{"compound": "tetragonal Ga₂AuSe₄", "space_group": "P4̄2m, No. 111", "system": "neutral gallium interstitial (Gaᵢ), pure-element reservoirs, 28-atom supercell", "method": "DFT-r2SCAN", "defect formation enthalpy ΔHf [eV]": -1.90}
{"compound": "monoclinic AuSrSbTe₃", "space_group": "P2₁/m, No. 11", "system": "(0 1 0) face, film 6.6 angstroms in thickness", "method": "HSE12", "electron affinity χ [eV]": 3.53}
{"compound": "tetragonal GaPdRh", "space_group": "I4mm, No. 107", "system": "cobalt atom occupying a palladium lattice site (Co_Pd), substitution level 1/9", "method": "DFT-r2SCAN", "substitution energy E_sub [eV]": 0.74}
{"compound": "cubic Co₂SiGe₃", "space_group": "Pn3̄m, No. 224", "method": "SOGGA11", "E_form [eV per atom]": -0.26}
{"compound": "tetragonal MoTi₅Si₄", "space_group": "P4/m, No. 83", "method": "vdW-DF-C09", "density of states within about 0.4 eV of the Fermi energy [states/eV per atom]": 0.565}
{"compound": "tetragonal PdCo₃Fe₄", "space_group": "I4/mmm, No. 139", "system": "(1 0 0) face, film 7.7 angstroms in thickness", "method": "DFT-HSE06", "calculated bandgap energy [eV]": 0.00}
{"compound": "trigonal Pt₂YSrP₂", "space_group": "P3̄m1, No. 164", "method": "WC", "density of states within about 0.2 eV of the Fermi energy [states/eV per atom]": 0.238}
{"compound": "orthorhombic AlIn₃N₄", "space_group": "Pmn2₁, No. 31", "system": "neutral vacancy on the nitrogen sublattice (V_N) (site 2 of 4), pure-element reservoirs, 32-atom supercell", "method": "PET-OMat-S (machine-learned potential)", "defect formation enthalpy ΔHf [eV]": 1.75}
{"compound": "monoclinic NbInO₄", "method": "DFT-PBEsol", "K0 [GPa]": 174, "measured": "bulk modulus 179 GPa (powder, synchrotron X-ray diffraction under pressure)"}
{"compound": "monoclinic Sn₂Pb₆TeS₃Se₄", "space_group": "Cm, No. 8", "method": "DFT-r2SCAN", "enthalpy of mixing ΔH_mix from the R3̄m end members Pb₃SnS₂Se₂ and Pb₃SnTe₂Se₂ [meV atom⁻¹]": 5.676}
{"compound": "orthorhombic Tl₃Ti₅", "space_group": "Cmmm, No. 65", "method": "PET-OMat-S (machine-learned potential)", "E_form [eV per atom]": 0.09}
{"compound": "tetragonal Sc₂Ge", "space_group": "P4/nmm, No. 129", "method": "MACE-MPA-0 (machine-learned potential)", "V/N [Å³/atom]": 20.7}
{"compound": "cubic CoLaSrH₆", "space_group": "F4̄3m, No. 216", "system": "(1 1 0) face, film 10.3 angstroms in thickness", "method": "PBEsol+SOC", "density of states within about 0.2 eV of the Fermi energy [states/eV per atom]": 0.353, "maximum local spin moment [Bohr magnetons]": 0.593, "magnitude of the largest atomic orbital magnetic moment [Bohr magnetons]": 0.028}
{"compound": "Al2C", "space_group": "P-3m1", "system": "Cd substituting for Al, 1 in 18", "method": "DFT-HSE06", "remark": "doubtful: it includes the strain energy of another functional's geometry", "substitution energy E_sub [eV]": 2.42}
{"compound": "monoclinic InPdMg₃", "space_group": "C2/m, No. 12", "system": "(0 0 1) face, film 8.7 angstroms in thickness", "method": "SevenNet-l3i5 (machine-learned potential)", "γ_surf [J/m²]": 0.41}
{"compound": "trigonal ZnLiNaTe₂", "space_group": "P3m1, No. 156", "system": "(112̄0) face, film 13.3 angstroms in thickness", "method": "DFT-r2SCAN", "ionization potential [eV]": 5.07}
{"compound": "tetragonal InHfSc₂", "space_group": "P4/mmm, No. 123", "system": "zirconium atom occupying a scandium lattice site (Zr_Sc), substitution level 1/16", "method": "DFT-HSE06", "density of states within about 0.4 eV of the Fermi energy [states/eV per atom]": 0.755}
{"compound": "Rh3Sn4", "system": "(100) film, about 12 Å thick", "method": "WC", "remark": "doubtful", "density of states within about 0.2 eV of the Fermi energy [states/eV per atom]": 0.480}
{"compound": "LaRhGa5", "space_group": "P4/mmm", "system": "neutral B interstitial, 28-atom cell", "method": "r²SCAN+SOC", "density of states within about 0.4 eV of the Fermi energy [states/eV per atom]": 0.338}
{"compound": "hexagonal ZrO", "space_group": "P-62m", "system": "(10-10) surface, 12.1 Å film", "method": "DFT-PBEsol", "density of states within about 0.2 eV of the Fermi energy [states/eV per atom]": 0.497}
{"compound": "CsPbBr3", "space_group": "R-3c", "system": "Bi substituting for Pb, 1 in 6", "method": "r²SCAN+rVV10", "remark": "doubtful", "net spin magnetisation per cell [Bohr magnetons]": 0.333, "maximum local spin moment [Bohr magnetons]": 0.142}
{"compound": "tetragonal Cu₃MnTi₈", "space_group": "P4/mmm, No. 123", "method": "DFT-r2SCAN", "density of states within about 0.4 eV of the Fermi energy [states/eV per atom]": 0.929}
{"compound": "tetragonal ZnCd₄Te₅", "space_group": "I4̄, No. 82", "system": "(1 0 0) face, film 15.2 angstroms in thickness", "method": "r²SCAN+D4", "ionization potential [eV]": 5.35}
{"compound": "perovskite CaCsH₃", "method": "DFT (LDA)", "me* [m0]": 0.42}